Calculated properties

- ordered W0.25Mo0.75S2 (Imm2): GFN1-xTB (tight binding) (remark: doubtful: it relaxed to a cell whose proportions differ from the given one's by over 8%) volume 17.6 Å³ per atom
- VTiTa2C4 (C2/m), uniaxial [010] strain of +2%: GGA-PBEsol volume 10.3 Å³ per atom
- FeVCa2O5 (Cc): PBE+U volume 13.0 Å³ per atom
- BiReO4 (Cmcm): LDA (remark: doubtful) volume 13.1 Å³ per atom; vs experimental value: volume 13.20 Å³/atom (diffraction)
- ReIrCu2N6 (R-3): PET-OMat-S (machine-learned potential) volume 10.5 Å³ per atom
- HfZrS4 (P-3m1): LDA volume 20.6 Å³ per atom
- NbTi2N3 (P-3m1): GGA-PBE volume 10.0 Å³ per atom
- ZrGe2SiO8 (Pmmm): r²SCAN volume 9.9 Å³ per atom
- rock-salt NbC (Fm-3m): WC volume 11.2 Å³ per atom; vs experimental value: volume 11.16 Å³/atom (diffraction)
- AlGa2N3 (Cm): GGA-PBEsol volume 11.1 Å³ per atom
- SnZnF6 (Pm): r2SCAN+rVV10 volume 12.5 Å³ per atom; vs experimental value: SnZnF6 (R-3): volume 13.55 Å³/atom (diffraction)
- ordered HgSe0.5S0.5 (P-4m2): MACE-MPA-0 (machine-learned potential) volume 29.1 Å³ per atom